| Crystal | Space group | System | Functional | Volume [Å³ per atom] | experimental value |
|---|---|---|---|---|---|
| NaRa2O6Cl | Fm-3m | - | PET-MAD-S 1.6 (machine-learned potential) | 13.4 | - |
| CuAgZnIn | F-43m | - | PBEsol | 15.9 | - |
| RhNi | P4/mmm | - | r2SCAN | 12.2 | - |
| ZnIn4N4S | R3m | (0001) in-plane biaxial strain of -2% | r2SCAN | 15.9 | - |
| MgGaTlSe2Te2 | C2 | - | PBEsol | 29.8 | - |
| AgHg2AlSe4 | I-42m | - | vdW-DF3-opt2 | 26.9 | - |
| PbSi2CGe2 | P3m1 | +1% biaxial strain in the (11-20) plane | PBEsol | 20.6 | - |
| Cd8S7Se | P3m1 | - | AM05 | 25.8 | - |
| Nb3W5 | Cmmm | - | PET-OMat-S (machine-learned potential) | 16.9 | - |
| magnesium gallium selenide | P-42m | - | PBEsol | 24.8 | - |
| CaInAlCl4F2 | C2 | - | r²SCAN+rVV10 | 23.8 | - |
| Au2AsPSe8 | P1 | - | r²SCAN+D3(BJ) | 29.0 | - |
| ordered AlP0.75As0.25 | R-3m | - | LDA | 16.2 | - |
| RbTl2NbSe4 | I-42m | - | r2SCAN | 33.0 | - |
| ScTeBr | C2/m | - | LDA | 32.2 | - |
| NbCrCo | Imma | under an applied pressure of 3 GPa | r2SCAN | 12.9 | - |
| NaIr2 | Fd-3m | - | PBEsol | 16.7 | - |
| Ta2NiAl3 | P6_3/mmc | under an applied pressure of 5 GPa | PET-OMat-S (machine-learned potential) | 14.4 | - |
| NbNi6Ga | P-6m2 | - | SevenNet-l3i5 (machine-learned potential) | 11.9 | - |
| TaZrN2 | Pmc2_1 | - | PET-OMAD-S (machine-learned potential) | 13.9 | - |
| WSTe | R3m | - | rev-vdW-DF2 | 21.5 | - |
| ordered Hf0.25Zr0.75Cl2 | R3m | - | PET-OMat-S+D3(BJ) (machine-learned potential) | 20.9 | - |
| TiSn3Se8 | P2/m | +2.4% uniaxial strain along [100] | HSE06+D3(BJ) | 23.9 | - |
| MgZn4SSe4 | R3m | under an applied pressure of 4.5 GPa | r2SCAN | 21.4 | - |
| NiAg7 | Fm-3m | - | MS-B86bl | 16.3 | - |
| La2Se2HF | P-6m2 | - | SevenNet-l3i5 (machine-learned potential) | 20.6 | - |
| Ni5PtCo2 | I4/mmm | - | EAM (force field) | 11.2 | - |
| tellurium disulfide | P-3m1 | (0001) in-plane biaxial strain of +1.5% | PET-OMat-S+D3(BJ) (machine-learned potential) | 24.3 | - |
| Ag2HgGeSe2Te2 | Fmm2 | uniaxial strain ε = -1.5% along [100] | HSE06 | 29.4 | - |
| stibnite (antimony trisulfide) | - | uniaxial strain ε = -1% along [001] | rVV10 | 25.4 | unstrained Sb2S3 (Pnma): volume = 24.16 Å³/atom (diffraction) |
| ordered Mg0.75Cd0.25As2 | C222 | - | PBEsol | 23.9 | - |
| NaAlPH | P6_3mc | under an applied pressure of 7.5 GPa | r2SCAN | 15.0 | - |